Simulation summary

hexagonal calcium niobium oxide (CaNb₄O₁₁) (space group P6₃22), for T = 300 K / r2SCAN / phonon frequency below which 50% of the heat is carried 75 cm⁻¹ / phonon frequency below which 90% of the heat is carried 290 cm⁻¹
huntite-type YGa3(BO3)4 (space group R32), holes / HSE06 + spin-orbit coupling / 300 K Seebeck coefficient when doped to 1e+18 carriers per cubic centimeter 755 μV/K / 300 K Seebeck coefficient when doped to 1e+19 carriers per cubic centimeter 557 μV/K / 300 K Seebeck coefficient when doped to 1e+20 carriers per cubic centimeter 358 μV/K / 300 K Seebeck coefficient when doped to 1e+21 carriers per cubic centimeter 156 μV/K
fluorite-type cobalt difluoride / r²SCAN+U and HSE06 / electronic contribution to the dielectric constant 2.62 / ionic permittivity 5.64 / real part of the refractive index 1.62 / optical birefringence 0.000 / sub-bandgap reflectance 0.056 / electronic part of the polarisability (αel) 2.59 Å³ per formula unit; vs experimental value: CoF2 (P42/mnm): refractive index = 1.52 (at 589 nm, in the basal plane); CoF2 (rutile, P42/mnm): electronic permittivity = 2.25 (single crystal, in the basal plane, 300 K, infrared reflectivity)
rhombohedral RbIn₃Cr₂O₁₄H₆ (space group R-3m) / HSE06 / electronic contribution to the dielectric constant 2.99 / real part of the refractive index 1.73 / optical birefringence 0.018 / sub-bandgap reflectance 0.071 / electronic part of the polarisability (αel) 30.5 Å³ per formula unit